An arsenic substitutional on sulfur (site 1 of 2) in trigonal Sn$_{2}$S$_{2}$SeTe [P3m1, trigonal] (with 25% arsenic) was studied in PBE+D3(BJ) (remark: doubtful), where its cell parameter along the c axis equals 11.97 Å.
Within r2SCAN, a gallium substitutional on zinc in tetragonal RbZn$_{4}$As$_{3}$ [P4/mmm, tetragonal] (with 25% gallium) (remark: doubtful: the k-mesh, or the interpolation on it, may be too coarse) is found to have a cell parameter along the c axis of 9.824 Å.
trigonal HfPt$_{3}$Se$_{4}$Te$_{4}$ [P3, trigonal] was studied in r2SCAN+D3(BJ) (remark: doubtful), where its cell parameter along the c axis equals 5.814 Å.
A tin substitutional on zirconium in rhombohedral Zr$_{3}$N$_{2}$ [R-3c, rhombohedral] (with 16.7% tin) was studied in PBE, where its cell parameter along the c axis equals 15.85 Å, its average distance from the impurity site to the 4 nearest atoms equals 2.703 Å and its per-atom volume change ΔV/V$_{0}$ equals 4.733 %.
Within r2SCAN, a fluorine substitutional on oxygen in tetragonal CsAuO [I4/mmm, tetragonal] (with 25% fluorine) is found to have a cell parameter along the c axis of 6.139 Å, an average distance from the impurity site to the 2 nearest atoms of 2.755 Å and a per-atom volume change ΔV/V$_{0}$ of 3.520 %.
In the lab, RbAu3Se2 (P-3m1) shows a = 6.112, c = 5.224 Å (diffraction). Within PBEsol, trigonal RbAu$_{3}$Se$_{2}$ [P-3m1, trigonal] (remark: doubtful) is found to have a cell parameter along the c axis of 5.332 Å.
A calcium substitutional on lithium in orthorhombic LiC [Immm, orthorhombic] (substituted fraction x = 1/16) was studied in PBEsol (remark: doubtful), where its cell parameter along the c axis equals 5.499 Å.
Sb substituting for Si in Si3GeO8 [R-3] (1 in 6) was studied in PBEsol, where its cell parameter along the c axis equals 7.988 Å, its average distance from the impurity site to the 6 nearest atoms equals 2.100 Å and its per-atom volume change ΔV/V$_{0}$ equals 7.723 %.